1. FeCSi (C2/m, #12), spin-polarized, FM: HSE06 hybrid DFT largest spin moment on one atom 1.110 μB
2. Rb3KIn4Bi4H4 (R3m): PET-OMAD-S (machine-learned potential) (remark: without LO-TO splitting) top optical phonon 1348 cm-1
3. Co3BSn (Pm-3m, #221): GGA-PBEsol lowest optical phonon at the zone centre (negative if imaginary) 146.9 cm⁻¹
4. Ag2ZnSiS4 (Pc), +3% uniaxial strain along [010], other dimensions held: SCAN0 calculated band gap 3.8 eV; vs lab value: unstrained Ag2ZnSiS4 (Pc): optical gap 3.28 eV (at an unstated temperature, by diffuse reflectance spectroscopy)
5. Pb4ZnS4Te (I4/m, #87): mBEEF (remark: doubtful: it includes the strain energy of another functional's geometry) energy of formation -0.4 eV/atom
6. dizinc pyrophosphate (P21/c, #14): PET-OMat-S (machine-learned potential) volume 12 Å³/atom; vs lab value: Zn2P2O7 (C2/c): volume 11.02 Å³/atom (350 K, diffraction)
7. ordered LaP0.2Sb0.8 (I4/mmm, #139), +2.4% equibiaxial strain in (001): GGA-PBEsol volume 34 Å³/atom
8. BaAuZn2Pb (I4mm, #107): r2SCAN meta-GGA elastic constant C33 75.19 GPa, elastic constant C44 22.56 GPa, Poisson's ratio (Hill average) 0.320, longitudinal speed of sound in a polycrystal 3.054 km/s, transverse speed of sound in a polycrystal 1.572 km/s, elastic Debye temperature 179.2 K
9. MgNi2Cl6 (C2/m): r²SCAN+rVV10 volume 20 Å³/atom
10. AgAu3Bi4O8 (R-3m): r2SCAN meta-GGA hole mass (harmonic mean over directions) 1.065 m_e
11. Sc2Au2Ag3 (C2/m, #12): PET-MAD-S 1.6 (machine-learned potential) bulk modulus 93 GPa
12. Sn3S5Se (R3, #146): rMS-RPBEl mean electron mass 0.43 m_e
13. Zr3Al4 (Immm, #71): r2SCAN meta-GGA density 4.791 g/cm³, mean distance to the nearest neighbour 2.714 Å, lattice constant a 3.292 Å, lattice constant b 4.328 Å, lattice constant c 18.57 Å, mean distance from the Al site to its first shell of neighbours 2.570 Å
14. MgLa2MnO6 (R-3, #148): B3LYP calculated band gap 4.4 eV
15. ordered CaSrSi0.5Ge0.5 (P-4m2, #115): r2SCAN meta-GGA volume 34 Å³/atom
16. NbMnAl (P63/mmc, #194), spin-polarized, FM: r2SCAN meta-GGA (remark: doubtful) energy of formation -0.3 eV/atom